Simulation summary

| Compound | Space group | System | Functional | Remark | Result | expt. |
|---|---|---|---|---|---|---|
| Re3CN | P63mc, #186 | - | r²SCAN | - | magnetic moment per atom 0.0 Bohr magnetons per atom | - |
| Ag3In2V3O12 | Ia-3d, #230 | temperature: 300 | Boltzmann equation in PET-MAD, on a structure that the potential relaxed and DFT didn't | - | MLIP-BTE fraction of phonon thermal conductivity arising from intermode tunneling at 300 K 52.24 %; relative contribution of four-phonon processes to the scattering of heat-carrying modes at 300 K, from the Boltzmann transport equation with a machine-learned potential 10.6 %; MLIP-BTE mean free path Λ_50 at 50% thermal conductivity accumulation at 300 K 13.6 nm; 300 K lattice thermal conductivity (LTC) along a from the Peierls–Boltzmann equation using a machine-learned potential 1.24 W/mK; κ_lat along the b axis at 300 K from the phonon Boltzmann equation with a machine-learned potential 1.24 W/mK; phonon thermal conductivity along the c axis at 300 K from the BTE with an ML potential 1.24 W/mK | - |
| Cs5SiBiAs2 | Pnma | (101) surface | r²SCAN | - | surface energy per unit area 0.2 J/m^2 | - |
| TlBi3Te2I6 | Pc, #7 | - | HSE06 with spin-orbit coupling | - | computed VBM–CBM gap 0.7 eV | - |
| 2H-molybdenum diselenide | P63/mmc, #194 | - | HSE06 with spin-orbit coupling | - | HSE06 direct–fundamental gap difference including SOC 0.28 eV; spin–orbit lowering of the HSE06 gap E_g 0.04 eV | - |
| Bi5Ir2O12 | C2/m, #12 | - | r²SCAN | - | V/N 14 Å³/atom | - |
| L12 PdCu3 | Pm-3m | (111) surface | r²SCAN | - | work function Φ 4.8 eV | - |
| NaAgGaAlO4 | P3m1, #156 | - | HSE | - | computed minimum direct energy gap 4.42 eV | - |
| MoReOsB6 | Ama2, #40 | - | time-dependent r²SCAN | - | main EELS peak energy (TDDFT) 26.9 eV | - |
| MoO3 (molybdenum trioxide) | P21, #4 | - | r²SCAN | - | shear modulus G 43 GPa; tensile modulus 91 GPa | - |
| Hf6MoZn5 | Cmmm, #65 | - | r²SCAN | - | electron–phonon coupling constant times mean square phonon energy in r2SCAN 80 meV²; logarithmic moment ω_log of the Eliashberg spectral function at the r2SCAN level 12.4 meV | - |
| HfZrCo2Sb2 | P-4m2, #115 | gap: HSE06, wavelength: 365, period: 100, width: 30, height: 150 | an index that was given by hand | with an index that was given by hand | wire grid polarizer contrast ratio at 365 nm 61.6 dB; WGP transmission T (λ = 365 nm) 58 %; film n at 365 nm 3.97; extinction coefficient k of the film at 365 nm 2.40 | - |
| BaZn5 | P6/mmm, #191 | - | r²SCAN | - | electrical resistivity at 300 K 28 μΩ cm | - |
| Li2CoFeO4 | R-3m, #166 | - | r²SCAN+U | - | volumetric mass density 4.69 g/cm3; formation energy with respect to competing phases 29 meV atom⁻¹ | - |
| ScGe3(2 1 1) | Pm-3m, #221 | - | r²SCAN | - | work function Φ 4.0 eV | - |
| Tl3PbZrSe4I | P41, #76 | - | HSE | - | computed VBM–CBM gap 1.8 eV | - |
| Zn3Al | Pm-3m | - | r²SCAN, from the Fermi surface | - | average plasma frequency 11.42 eV | - |
| LuHfC2 | R-3m | - | r²SCAN | - | current spin polarization (I_maj − I_min)/(I_maj + I_min) 0.00 %; minimum plasma frequency over all directions 6.21 eV; maximum plasma frequency over all directions 6.36 eV; resistivity × mean free path (ρλ) 8.8 10⁻¹⁶ Ω m²; (ρλ)_min (best transport axis) 8.8 10⁻¹⁶ Ω m²; product of bulk resistivity and mean free path along the least favourable axis 8.9 10⁻¹⁶ Ω m² | - |
| Ag2Hg2InAsSe6(1 1 1) | Cm, #8 | - | r²SCAN+rVV10 | - | surface energy per unit area 0.3 J/m^2 | - |
| SrPb2Zn3W2O12 | I41/acd, #142 | temperature: 300 | r²SCAN+U | - | largest principal value of the r2SCAN+U BTE lattice thermal conductivity tensor at 300 K 1.42 W/mK; average κ_L at 300 K without isotope scattering (r2SCAN+U, phonon BTE) 1.36 W/mK; 4-phonon to total scattering rate ratio τ_4ph⁻¹/τ_tot⁻¹ for heat-carrying modes (phonon BTE, r2SCAN+U, 300 K) 24.0 %; MFP above which phonons contribute half of κ_L at 300 K from the Boltzmann transport equation with r²SCAN+U 15.1 nm; BTE-calculated LTC along the a axis at 300 K using r2SCAN+U 1.33 W/mK; b-axis lattice thermal conductivity κ_l at T = 300 K from Boltzmann transport theory at the r²SCAN+U level 1.33 W/mK | - |
| SrAl4O7 (strontium dialuminate) | C2/c, #15 | - | r²SCAN | - | low-frequency dielectric constant 7 | - |
| Y3Al3Cr2O12 | Ia-3d, #230 | - | r²SCAN+U | - | shear modulus G 100 GPa; tensile modulus 253 GPa | - |
| Ga2BiSb | I-42d, #122 | - | r²SCAN+rVV10 | - | light transmittance τ_v of a layer of thickness 10 nm under daylight illumination 32 %; −ε_1/ε_2 at 633 nm 0.00; R(633 nm) 46 %; ΔR between polarizations at 633 nm 2 points; CIELAB a* − b* 4.0 | - |
| Sm3Pd8Sb4 | Fm-3m, #225 | - | r²SCAN, from the Fermi surface | - | average plasma frequency 2.28 eV | - |
| CdMn5Al4As4Se6 | R3m, #160 | - | HSE | - | computed VBM–CBM gap 0.7 eV | - |
| Cu2ZnGeTeS3 | Cm | - | perturbation theory (r²SCAN) | - | ion-clamped dielectric constant passed to AMSET 9.7 | - |
| Ta2V4O9 | P-3c1, #165 | - | r²SCAN+U | - | shear modulus G 85 GPa; tensile modulus 220 GPa | - |
| pyrite-type NiS2 | Pa-3 | - | HSE | - | computed VBM–CBM gap 2.2 eV | band gap 0.3 eV (cubic pyrite, 300 K, optical studies) |
| Na6MgCl8 Suzuki phase | - | - | r²SCAN | - | computed minimum direct energy gap 6.08 eV | - |
| CaAlC | R-3m, #166 | - | r²SCAN | - | magnetic moment per atom 0.0 Bohr magnetons per atom | - |
| Nb4CN2 | Cmmm, #65 | - | the RPA on the rivals' mixture (on r²SCAN's orbitals) | - | RPA energy relative to competing phases 39 meV atom⁻¹ | - |
| NaSiAsTe | Pca21, #29 | - | r²SCAN | - | magnetic moment per atom 0.0 Bohr magnetons per atom | - |